First-principles data

formula & space group & method & result & measured \\
\hline
BaV6O11 & P63/mmc & HSE06+D3 & a-axis lattice constant 5.789 Å; c-axis lattice parameter 13.151 Å & - \\
Bi1 Cs1 Ge1 S4 & #14 & AM05 & a-axis lattice constant 6.620 Å; b 6.885 Å; c-axis lattice parameter 19.453 Å; crystallographic angle β 112.63 deg & - \\
monoclinic WO2 & - & r²SCAN+D3 & a-axis lattice constant 5.549 Å; b 4.904 Å; c-axis lattice parameter 5.659 Å; crystallographic angle β 120.77 deg & a = 5.557, b = 4.899 Å (single crystal, 104 K, synchrotron single-crystal X-ray diffraction, on the paper's own axes) \\
ferroelectric LiTaO3 & #161 & r²SCAN0 & a-axis lattice constant 5.106 Å; c-axis lattice parameter 13.728 Å & a = 5.153, c = 13.767 Å (powder XRD) \\